Calculated properties

Crystal  Symmetry  Method  Remark  Result  expt.
Mg₇La₄Ge₆  C2/m, no. 12  DFT-r2SCAN  -  slope of ln(magnetic moment) vs. ln(volume) 1.22; incompressibility K 60.8 GPa  -
Pb₂PoI₂  R3̄m, no. 166  r2SCAN shifted to the HSE06 gap with spin–orbit coupling  -  refractive index at 589 nm (E ⊥ c) 3.96; c-axis refractive index at 589 nm 5.06  -
SnPdNb₆  Cmmm, no. 65  DFT-r2SCAN  -  lightness (L*) 82; a* 0.00; yellowness (b*) 4; CIELAB chroma C* 4  -
C₁₀H₁₆Br₆In₂P₂  Pm, no. 6  r2SCAN+rVV10  -  second-order elastic constant C11 13.7 GPa; second-order elastic constant C12 4.8 GPa; second-order elastic constant C13 7.9 GPa; second-order elastic constant C22 14.8 GPa; second-order elastic constant C23 7.8 GPa; second-order elastic constant C33 14.6 GPa  -
Al₄Y₁₀Ge₁₁  C2/m, no. 12  DFT-r2SCAN  -  4p-projected electron count per Ge site in the occupied bands 2.9; band center ε_4p − EF of occupied Ge states -2.79 eV  -
BeSrAsH  P3m1, no. 156  DFT-r2SCAN  -  4s-projected electron count per As site in the occupied bands 1.4; centre of gravity of the occupied As 4s states with respect to the top of the valence band -10.25 eV; 4p-projected electron count per As site in the occupied bands 4.2; centre of gravity of the occupied As 4p states with respect to the top of the valence band -1.90 eV; 1s-projected electron count per H site in the occupied bands 1.3; centre of gravity of the occupied H 1s states with respect to the top of the valence band -4.46 eV  -
Al₃AuNb₂  P6₃/mmc, no. 194  DFT-r2SCAN  -  reflectance at 450 nm 53 %; reflectance at 550 nm 55 %; reflectance at 633 nm 53 %; reflectance at 650 nm 52 %  -
InFeV₆  Pm3̄, no. 200  DFT-r2SCAN  -  average V Bader charge 0.39 e; average Fe Bader charge -1.20 e; average In Bader charge -1.13 e  -
beta-Ca₂SiO₄  P2₁/c, no. 14  DFT-r2SCAN  -  rate of change of the band gap with pressure 71.7 meV/GPa; calculated derivative of the band gap with respect to ln V -7.81 eV; calculated change in the smallest direct energy gap per unit volumetric strain -7.81 eV; incompressibility K 109 GPa  bulk modulus = 103 GPa (powder)
Ni₃Ca  R3̄m, no. 166  DFT-r2SCAN  -  Drude plasma energy ħΩ_p 3.13 eV; vF,rms 2.79 ×10⁵ m/s; ρ·λ 15.8 ×10⁻¹⁶ Ω m²; minimum unscreened plasma frequency 2.71 eV; maximum Drude plasma frequency 3.32 eV; best-axis ρλ 14.4 ×10⁻¹⁶ Ω m²  -
Pd2PtAu2  R-3m  DFT-r2SCAN  -  magnitude of the spin contribution to the palladium magnetic moment in the presence of SOC 0.11 μ_B; magnitude of the spin contribution to the platinum magnetic moment in the presence of SOC 0.14 μ_B  -
Al₃Rh₂RuSc₃  P6̄2m, no. 189  DFT-r2SCAN  -  first-neighbor distance r(Ru–Al) 2.55 Å; first-neighbor distance r(Rh–Al) 2.69 Å; first-neighbor distance r(Sc–Rh) 2.77 Å  -
C₁₈H₂₀CuN₆O₁₀  P1̄, no. 2  r2SCAN+rVV10  -  electron DOS effective mass 12 m₀; Nc at room temperature 1.1e+21 cm^-3; CB1–CB2 separation within the CBM spin channel 0.17 eV; opposite-spin CB edge relative to the overall CB minimum 0.16 eV; effective mass (holes) 22 m₀; density of states effective mass of holes 6.2 m₀  -
Zn₂Sr  I4₁/amd, no. 141  DFT-r2SCAN  -  dNN(Zn–Zn) 2.55 Å; first-neighbor distance r(Sr–Zn) 3.35 Å  -
In₂RhNi  P4/mmm, no. 123  DFT-r2SCAN  -  Ni 3d projected DOS at the Fermi level (states/eV per Ni atom) 0.67; Rh 4d projected DOS at the Fermi level (states/eV per Rh atom) 0.87; In 5s projected DOS at the Fermi level (states/eV per In atom) 0.041; In 5p projected DOS at the Fermi level (states/eV per In atom) 0.27  -
Ga₂Ru₃Hf₂  C2/m, no. 12  DFT-r2SCAN  -  magnitude of e²qQ/h at the Ga site 35.0 MHz; position of the highest-frequency peak in the gallium NQR spectrum 17.5 MHz  -
Cs4CaCd3F12  Im-3m  DFT-r2SCAN  -  first-neighbor distance r(Cd–F) 2.23 Å; first-neighbor distance r(Ca–F) 2.25 Å; first-neighbor distance r(Cs–F) 3.17 Å  -
Pd₃RhSb₂  C2/m, no. 12  DFT-r2SCAN  -  Rh 4d projected DOS at the Fermi level (states/eV per Rh atom) 1.02; Pd 4d projected DOS at the Fermi level (states/eV per Pd atom) 0.42; Sb 5s projected DOS at the Fermi level (states/eV per Sb atom) 0.054; Sb 5p projected DOS at the Fermi level (states/eV per Sb atom) 0.50  -
AgPdNi  P4/nmm, no. 129  DFT-r2SCAN  metallic, and in good metals electrons carry most of the heat  bulk/shear modulus ratio 3.21; longitudinal sound velocity vL 4.49 km s⁻¹; sound velocity vT (shear mode) 2.11 km s⁻¹; Debye sound velocity vD 2.37 km s⁻¹; Debye characteristic temperature 291 K; minimum lattice thermal conductivity 0.82 W/m-K  -
AgCd2ZnF8  P-1  DFT-r2SCAN  -  E_hull 47 meV per atom; cohesive energy of the solid 3.31 eV atom⁻¹; calculated density 5.42 g/cm³  -
Ga₂PdTm  Cmcm, no. 63  DFT-r2SCAN  -  width of the photon-energy range with hyperbolic dispersion 0.00 eV; mean imaginary part of the interband dielectric function from 800 to 2500 nm 28  -
Sn2O3  C2/m  r2SCAN+rVV10  -  second-order elastic constant C44 46.7 GPa; second-order elastic constant C55 31.8 GPa; second-order elastic constant C66 32.6 GPa; second-order elastic constant C15 15.7 GPa; second-order elastic constant C25 27.3 GPa; second-order elastic constant C35 17.1 GPa  -
NaCrPo2  P-3m1  r2SCAN+rVV10  -  calculated insulating-spin bandgap 1.59 eV  -
Rb2SeBr6  Fm-3m  r2SCAN with spin–orbit coupling  -  split-off energy Δso 0.27 eV; valence-band spin splitting 0.00 meV; valence-band linear Rashba/Dresselhaus spin-splitting coefficient 0.00 eV Å; conduction band spin-splitting energy 0.00 meV; conduction band spin splitting parameter αc 0.00 eV Å  -